Simulation summary

Calculations on TiPtS4 (titanium platinum sulfide) [P-3m1] with DFT-LDA yield a formation enthalpy of -1.0 eV atom⁻¹.
Calculations on SnSe (tin selenide) [Fmm2] (at 4 gigapascals) with DFT-LDA yield a cell volume per atom of 24 Å^3/atom. Measurements on SnSe (Fm-3m) at ambient pressure find a volume of 27.27 Å³/atom (diffraction).
With BEEF-vdW, we obtain for MgHgZn2Se4 (magnesium mercury zinc selenide) [P3m1] an elastic-constant Debye temperature TD of 206.5 K.
Calculations on AgAuIn2 intermetallic [P4/mmm] (at 10 gigapascals) with DFT (PBEsol) yield a min. optical phonon freq. at Γ (imag. as negative) of 75.82 cm^-1.